Computed values

When Rh2PtO5 (space group C2/c) is calculated with HSE06, the mean atomic volume is 10.8 Å^3/atom.
We ran r2SCAN on PtGa (space group P-62m) and found that its mean atomic volume is 17.6 Å^3/atom.
When VBiCs2O6 (space group Pnma) is calculated with r2SCAN, the mean atomic volume is 20.1 Å^3/atom.
When Fe3O8 (space group R-3m) is calculated with r2SCAN, the mean atomic volume is 10.6 Å^3/atom.
When Ir3Rh6PtAg2Sb9Te15 (space group P3) is calculated with r2SCAN+rVV10, the mean atomic volume is 23.1 Å^3/atom.
We ran HSE06 on Li3InP2 (space group Cmce) and found that its mean atomic volume is 18.0 Å^3/atom.
When CrYTeO6 (space group P-31c) is calculated with r2SCAN+U, the mean atomic volume is 12.3 Å^3/atom.
When NdCaO2 (space group I4_1/amd) is calculated with r2SCAN, the mean atomic volume is 14.9 Å^3/atom.
We ran HSE06 on Y3ONS2 (space group R3m) and found that its mean atomic volume is 18.9 Å^3/atom.
When AlN (P63mc) is measured, the volume is 10.43 Å³/atom (diffraction). When wurtzite aluminium nitride (space group P6_3mc) is calculated with r2SCAN+rVV10, the mean atomic volume is 10.4 Å^3/atom.
In experiments on CdTe (F-43m), the volume is 34.01 Å³/atom (diffraction). We ran HSE06+D3 on cadmium(II) telluride (space group R3m) and found that its mean atomic volume is 33.5 Å^3/atom.
We ran r2SCAN on Ti2Sc6N7 (space group Fm-3m) and found that its mean atomic volume is 11.6 Å^3/atom.
When Li5CuP2O8 (space group P2_1/m) is calculated with r2SCAN+U, the mean atomic volume is 10.0 Å^3/atom.
When LuSc5Ag6Sb8 (space group R3m) (no spin) is calculated with r2SCAN+rVV10, the mean atomic volume is 24.0 Å^3/atom.
When Ga2Nb5Ta (space group P-4m2) is calculated with r2SCAN, the mean atomic volume is 17.2 Å^3/atom.
When Ti2ZrCa3Si3O15 (space group C2/c) is calculated with PBE0, the mean atomic volume is 11.9 Å^3/atom.
We ran HSE06+D3 on zinc dinitrate (space group R-3) and found that its mean atomic volume is 11.4 Å^3/atom.
When CaSr2P2 (space group Cmc2_1) is calculated with r2SCAN+rVV10, the mean atomic volume is 29.7 Å^3/atom.
When ZnCd2BeAs8 (space group C222) is calculated with r2SCAN+rVV10, the mean atomic volume is 22.1 Å^3/atom.
When WCu3SbTe3 (space group R3m) is calculated with r2SCAN, the mean atomic volume is 25.5 Å^3/atom.
When MgBe7O8 (space group P3m1) is calculated with r2SCAN, the mean atomic volume is 7.3 Å^3/atom.
When W2NbGeSi5 (space group I4mm) is calculated with r2SCAN, the mean atomic volume is 14.0 Å^3/atom.
We ran vdW-DF3-opt2 on Li4Bi2O (space group I4/mmm) and found that its mean atomic volume is 17.3 Å^3/atom.
We ran r2SCAN+U on Mn3O5 (space group C2/c) and found that its mean atomic volume is 10.2 Å^3/atom.
We ran r2SCAN on IrSc2Ba3O9 (space group P-3m1) and found that its mean atomic volume is 14.5 Å^3/atom.
We ran r2SCAN on GaInLiAsS2 (space group Imm2) and found that its mean atomic volume is 22.7 Å^3/atom.
We ran r2SCAN on CuZrHf (space group C2/m) and found that its mean atomic volume is 18.9 Å^3/atom.
As measured, SnO2 (P42/mnm) has a volume of 11.92 Å³/atom (diffraction). When tin(IV) oxide (space group Pbca) is calculated with r2SCAN, the mean atomic volume is 12.6 Å^3/atom.
When Ga2AgSi2As5 (space group Cc) is calculated with r2SCAN, the mean atomic volume is 22.4 Å^3/atom.
We ran r2SCAN+rVV10 on MgGa2GeN4 (space group Pmn21) and found that its mean atomic volume is 11.5 Å^3/atom.
When UMnPb2O6 (space group R3) is calculated with r2SCAN+U, the mean atomic volume is 14.7 Å^3/atom.
When MgSi7C7 (space group P3m1) is calculated with PBEsol, the mean atomic volume is 11.0 Å^3/atom.